We ran PBEsol on Ta4W2Mo3 in P-3m1 and found that its elastic constant C33 is 383.8 GPa, its elastic constant C44 is 121.8 GPa, its ν_H is 0.319, its longitudinal wave speed c_L in a polycrystal is 5.059 km s⁻¹, its transverse acoustic velocity v_T in polycrystalline form is 2.609 km s⁻¹ and its Θ_D (elastic) is 343.0 K.
When iron monosilicide in R-3m is calculated with PBEsol, the elastic constant C33 is 400.4 GPa, the elastic constant C44 is 143.2 GPa, the ν_H is 0.293, the longitudinal wave speed c_L in a polycrystal is 7.893 km s⁻¹, the transverse acoustic velocity v_T in polycrystalline form is 4.271 km s⁻¹ and the Θ_D (elastic) is 654.2 K. In the lab, FeSi (P213) shows a Debye temperature of 680 K (single crystal, from elastic constants, from measured low-temperature elastic constants).
When ZrPbO4 in I-4m2 is calculated with PBEsol, the elastic constant C33 is 192.0 GPa, the elastic constant C44 is 8.78 GPa and the ν_H is 0.425.
When ZnSiSe3 in R-3 is calculated with rVV10, the elastic constant C33 is 40.21 GPa, the elastic constant C44 is 4.35 GPa, the highest Γ-point phonon frequency of the simulation cell is 379.8 cm⁻¹ and the ν_H is 0.326.